DFT results

Compound, Space group, System, lab value, Method, Remark, Result
SrMg2Sb2, P-3m1, -, "density 4.2 g/cm³ (Al2CaSi2 type, X-ray density)", r2SCAN+rVV10, -, D_calc 4.20 g/cm^3; formation energy ΔE_cp relative to the most competing phases -121 meV per atom; atomisation energy per atom 3.17 eV per atom
La2Ni3ZnSi4, P-4m2, -, -, r2SCAN, -, hyperbolic bandwidth 0.00 eV; chroma C* 1; L* 72; redness (a*) 1; CIELAB b* 0.0; lowest principal plasma energy 3.98 eV
K2SnSb, Pbcm, "wavelength: 633, thickness: 10", -, r2SCAN, -, 633 nm reflectivity contrast between light polarizations 5 points
SrCa2CdO4, R-3m, -, -, HSE06, -, theoretical E_g^dir 4.15 eV
GdAl22O34, P-1, -, -, r2SCAN, -, mean atomic volume 10.7 Å3/atom
YIn3N4, Cm, temperature: 300, -, Boltzmann equation in the hybrid HSE06, -, "direction-averaged lattice thermal conductivity κ_lat at room temperature from the HSE06 phonon BTE 48.79 W/mK; HSE06 Boltzmann-transport lattice thermal conductivity κ_l along the poorest-conducting direction at room temperature 41.50 W/mK; lattice thermal conductivity anisotropy ratio κ_max/κ_min at room temperature (BTE, HSE06) 1.39; mode-averaged relative phonon linewidth ⟨Γ/ω⟩ (HSE06 + BTE, 300 K) 0.30 %; fractional contribution of the wave-like channel to κ_ph at room temperature (BTE, HSE06 force constants) 0.00 %"
ScOs3B2, P6/mmm, -, -, r2SCAN, -, magnetization M 0.00 μB/atom
PdAu2Ga3, P-3m1, -, -, r2SCAN, -, enthalpy of formation -0.18 eV per atom
LiLa2FeO6, R-3, -, -, Boltzmann equation in r2SCAN, -, "wave-like tunneling fraction of the lattice thermal conductivity at room temperature from the Boltzmann transport equation with r2SCAN 16.19 %; average frequency-normalised phonon linewidth at room temperature (Boltzmann transport, r2SCAN) 3.71 %"
W2O3I2F2, C2/m, -, -, r2SCAN+D4, -, mean atomic volume 19.4 Å3/atom
Ta3Se, P4/nmm, "wavelength: 633, thickness: 10", -, "r2SCAN, for the best-conducting or the mean polarisation", above a zero of ε1 at 2.45 eV that is too damped to count, energy of the first plasmon for the polarisation of highest conductivity or averaged over polarisations 22.03 eV
Mg3Si9B36C, R3m, -, -, "r2SCAN, for one domain at 0 K", -, abs(d_33) 3.1 pC/N
(107)-oriented Hf2Cd surface, I4/mmm, -, -, r2SCAN, -, surface energy σ 1.68 J m⁻²
rock-salt MgS, Fm-3m, -, -, "HSE06 with spin-orbit coupling, on the junction's k-mesh", -, theoretical SOC-included band gap of the junction's host crystal 3.77 eV
(101)-oriented TaW7 surface, P4/mmm, -, -, r2SCAN, -, surface energy σ 3.86 J m⁻²
BiScTe3, R3m, -, -, r2SCAN+rVV10, -, theoretical difference between the minimum direct gap and the fundamental band gap of the freestanding monolayer 0.01 eV; ionisation energy of a free-standing layer 5.60 eV; vacuum level offset ΔE_vac between the two sides of an isolated layer 1.19 eV; theoretical bandgap difference ΔE_g (isolated layer minus bulk crystal) 0.57 eV; net magnetic moment per unit area of a freestanding monolayer 0 μB per nm²
TmCuTe2, P3m1, -, -, r2SCAN, -, enthalpy of formation -1.02 eV per atom
Mn3WO6, R-3, -, -, r2SCAN+U, -, magnetization allowing for noncollinear spins 0.00 T; energy of the FM state above the lowest magnetic order (collinear or noncollinear) 14 meV per magnetic atom
Al4TiO8, C2/m, -, -, "r2SCAN with the gap of HSE06, with independent particles", -, maximum principal long-wavelength index of refraction 1.86; oscillator energy in the single-oscillator model of refractive index dispersion 9.1 eV
HfSnO3, R-3, -, -, HSE06+D3, -, mean atomic volume 16.6 Å3/atom
(101)-oriented Mg3Te2S surface, Cc, -, -, r2SCAN+rVV10, -, surface energy σ 0.53 J m⁻²
Ca3Ge2O7, Cmc2_1, -, Ca3Ge2O7 (phase not stated): density 3.63 g/cm³, r2SCAN, -, D_calc 4.68 g/cm^3; formation energy ΔE_cp relative to the most competing phases 82 meV per atom; atomisation energy per atom 5.43 eV per atom
Sr2CaMoO6, I4/m, -, "Sr2CaMoO6 (P21/c): band gap 2.7 eV (powder, diffuse reflectance)", evGW0, -, theoretical VBM–CBM gap 4.47 eV
Sc2OSe2, Pnma, -, -, r2SCAN, -, K_0 80 GPa
(0001)-oriented Sn3Se4 surface, R-3m, -, -, r2SCAN+rVV10, -, surface energy σ 0.17 J m⁻²
Ti3AlN, Pm-3m, temperature: 300, -, "self-consistent phonons (a learned potential corrected by r2SCAN, on DFT's structure as the potential relaxed it when warm)", -, lowest temperature of dynamical stability from SCPH with an r2SCAN-corrected MLIP 2080 K
Cs2KMoF6, Fm-3m, -, "density 4.32 g/cm³ (elpasolite, powder)", r2SCAN+U, -, D_calc 4.36 g/cm^3; formation energy ΔE_cp relative to the most competing phases -54 meV per atom
ZnAl2GeN4, Pmn2_1, carriers: both, -, a thermal average over PBEsol's bands (fitted to HSE06's), -, electron conductivity effective mass (HSE06) 0.281 mₑ; valence-band conductivity effective mass based on HSE06 bands 1.650 mₑ
kawazulite (Bi2Te2Se), -, -, -, r2SCAN's bands fitted to HSE06's (with spin-orbit coupling), -, bandgap of the input band structure (HSE06 with SOC) 0.27 eV
RbYTe2, P6_3/mmc, "temperature: 300, mass of: Rb, mass: 7.0", -, "Boltzmann equation in the hybrid HSE06, with Rb's mass set to 7", -, "off-diagonal share of the phonon thermal conductivity at room temperature in an HSE06 BTE calculation with the mass of one atomic species changed 1.28 %; four-phonon scattering fraction for heat-carrying phonons at room temperature (BTE, HSE06, one element's mass changed) 9.6 %; phonon mean free path at 50% cumulative lattice thermal conductivity at room temperature (BTE, HSE06, one element's mass changed) 25.2 nm; HSE06 phonon BTE thermal conductivity in the a direction at room temperature with a modified mass for one atomic species 3.81 W/mK; lattice thermal conductivity along the b axis at room temperature from the Boltzmann transport equation in HSE06 with the atomic mass of one element changed 3.81 W/mK; κ_ph parallel to c at room temperature from the Peierls–Boltzmann equation at the HSE06 level, with one element assigned a different mass 1.77 W/mK"
Na6OTe2, Fm-3m, -, -, r2SCAN, -, mean atomic volume 24.8 Å3/atom
calcite-type gallium borate, R-3c, -, "volume 8.53 Å³/atom (100 K, diffraction)", r2SCAN, -, mean atomic volume 8.6 Å3/atom